First-principles data

| Compound | Space group | System | Functional | Atomic volume [A^3/atom] | experiment |
|---|---|---|---|---|---|
| CrSBr | Pmmn, no. 59 | at 6 GPa | vdW-DF-cx | 18.7 | - |
| Ti2SiGe | Pmmm | +0.5% biaxial strain in the (001) plane | r²SCAN | 15.3 | - |
| Ti3MoSi3Ge | Pmm2 | +2.4% biaxial strain in the (100) plane | r2SCAN+rVV10 | 15.1 | - |
| Mo₃Ta | P4/mmm, no. 123 | - | PBEsol | 15.8 | - |
| ZnAu₇ | P2/m, no. 10 | under uniaxial strain of +1.5% in the [010] direction | PBEsol | 16.7 | - |
| Mg₂SiO₄ | P6₃mc, no. 186 | - | rigid-ion Morse (force field) | 11.1 | Mg2SiO4 (Pnma): volume = 10.37 Å³/atom (295 K, diffraction) |
| ReTiS₃Se | P3m1, no. 156 | - | LDA | 17.7 | - |
| Na₂Si₂O₅ | P4/mmm, no. 123 | - | SevenNet-l3i5 (machine-learned potential) | 8.9 | Na2Si2O5 (P21/c): volume = 13.09 Å³/atom (diffraction) |
| GaAuSe₂ | P4/nmm, no. 129 | - | PBE+D3(BJ) | 20.0 | - |
| Sn₂CGe | Pmn2₁, no. 31 | - | PET-OMat-S (machine-learned potential) | 22.3 | - |
| GeSi₃O₈ | P2/m, no. 10 | under uniaxial strain of -1.6% in the [100] direction | PBEsol | 8.2 | - |
| Ti₄CdP₄S | I4/mmm, no. 139 | at 4 GPa | MACE-MPA-0 (machine-learned potential) | 18.1 | - |
| Nb₂LiNaO₆ | R3, no. 146 | under biaxial strain of +1.6% in the (0001) plane | PBE | 12.7 | - |
| Al₂LuScS₆ | P2₁/c, no. 14 | - | SCAN | 19.9 | - |
| Fe2RuNi | R-3m | - | SevenNet-0 (machine-learned potential) | 11.7 | - |
| Ga₂CaSrH₂F₈ | I4/mmm, no. 139 | under biaxial strain of -1% in the (100) plane | PET-OMat-S (machine-learned potential) | 13.7 | - |